tetrataenite (NiFe), under 20 GPa
functional: PBE
remark: doubtful
spin polarisation near the Fermi level: -19.88 %

cubic SrF$_{2}$, (110) biaxial strain, ε = +0.8%
functional: MACE-MPA-0 (machine-learned potential)
volume: 17 Å³ per atom
measured: unstrained SrF2 (Fm-3m): volume = 15.54 Å³/atom (diffraction)